With rVV10, we obtain for Re2S7SeW2 (P3m1) (remark: without LO-TO splitting) a highest-frequency Γ mode without LO–TO splitting of 409 cm^-1.
With GGA-PBEsol, we obtain for CuMo2Ru (Fm-3m) an electronic density of states near the Fermi level (within about 0.2 eV) of 1.332 states/eV per atom, an average Fermi velocity of 3.121 10⁵ m/s, an isotropically averaged Drude plasma energy of 5.735 eV and a ⟨ρλ⟩ (orientational average) of 6.022 10⁻¹⁶ Ω m².
With EAM (force field), we obtain for FeNi5 (P4/mmm) (remark: without LO-TO splitting) a highest-frequency Γ mode without LO–TO splitting of 315 cm^-1.
Calculations on Ca3O4Pt (I4/mmm) with SOGGA11 yield a formation enthalpy of -1.71 eV atom⁻¹.
With Stillinger-Weber (force field), we obtain for wurtzite SZn (-0.8% uniaxial strain along [11-20]) an E_strained − E_unstrained of 0.270 meV per atom and a uniaxial stress (tension positive) of -0.561 GPa.
With r²SCAN, we obtain for F6MnY (Fm-3m) (remark: doubtful: the run may have ended in a false, metastable or unconverged electronic or spin state) a frequency of the lowest Γ-point optical mode (negative values denote imaginary frequencies) of -1366 cm^-1.
Calculations on BaFeZnF6 (P312) with MACE-MPA-0 (machine-learned potential) yield an average volume per atom of 16.5 Å³ per atom.
With r²SCAN, we obtain for MoZn4 (Im-3m) a formation enthalpy of 0.63 eV atom⁻¹.
Calculations on Pt2Cu5Ni (I4/mmm) with GGA-PBEsol yield a formation enthalpy of -0.10 eV atom⁻¹.
Calculations on ZrZnGa (C2/m) with GGA-PBEsol yield a bulk resistivity at room temperature of 27.0 micro-ohm cm.
With HSE06, we obtain for In4PbSn3 (C222) an electronic density of states near the Fermi level (within about 0.4 eV) of 0.443 states/eV per atom and an excess enthalpy over a mechanical mixture of I41/amd InSn and I41/amd InPb of 1.530 meV per atom.
With PET-OMat-S (machine-learned potential), we obtain for CsCl-type InRh (Pm-3m) (-0.8% biaxial strain in the (110) plane) (remark: without LO-TO splitting) a highest-frequency Γ mode without LO–TO splitting of 175 cm^-1.
Calculations on ordered In0.25Al0.75Sb (I4/mmm) with r²SCAN yield an electronic density of states near the Fermi level (within about 0.2 eV) of 0.524 states/eV per atom.
With GGA-PBEsol, we obtain for AuGaSTe (Cc) an average volume per atom of 24.7 Å³ per atom.
Calculations on Ti2InP (P63/mmc) with r²SCAN yield an average volume per atom of 18.1 Å³ per atom.
With r²SCAN, we obtain for SeZr2 (P63/mmc) (remark: without LO-TO splitting) a highest-frequency Γ mode without LO–TO splitting of 243 cm^-1.
Calculations on Ca2IrH5 (I4mm) with SOGGA yield a Debye temperature from elastic wave velocities of 409.5 K.
Calculations on AgNi4Sc (F-43m) with GGA-PBEsol (remark: doubtful) yield an electronic density of states near the Fermi level (within about 0.2 eV) of 1.067 states/eV per atom.
As measured, unstrained NSc (Fm-3m) has a volume of 10.94 Å³/atom (diffraction). Calculations on rocksalt NSc (-3% biaxial strain in the (110) plane) with GGA-PBEsol yield an average volume per atom of 10.6 Å³ per atom.
With vdW-DF3-opt2, we obtain for N3Nb5Ti (Cm) an electronic density of states near the Fermi level (within about 0.2 eV) of 0.351 states/eV per atom.
Calculations on ScTi2Zn6 (P6/mmm) with PBEsol+DMFT yield a maximum long-time d-shell magnetic moment in the paramagnetic phase of 0.521 μ_B, a largest unscreened (instantaneous) d-shell local moment of 1.817 μ_B and a mass enhancement factor of 1.356.
Calculations on ε-Cu3Sn (Pmmn) (+0.8% biaxial strain in the (001) plane) with GGA-PBEsol yield an electronic density of states near the Fermi level (within about 0.2 eV) of 0.267 states/eV per atom, an E_strained − E_unstrained of 0.771 meV per atom and a mean biaxial stress (tension positive) of 1.236 GPa.
Calculations on CuGaRhTi (F-43m) with SOGGA yield an electronic density of states near the Fermi level (within about 0.2 eV) of 0.803 states/eV per atom and an average Fermi velocity of 2.809 10⁵ m/s.
Calculations on Cd3FeIr2 (P4/mmm) (on the lattice of FeIr2Al3) with BEEF-vdW yield a net magnetic moment μ of 0.41 μB per atom.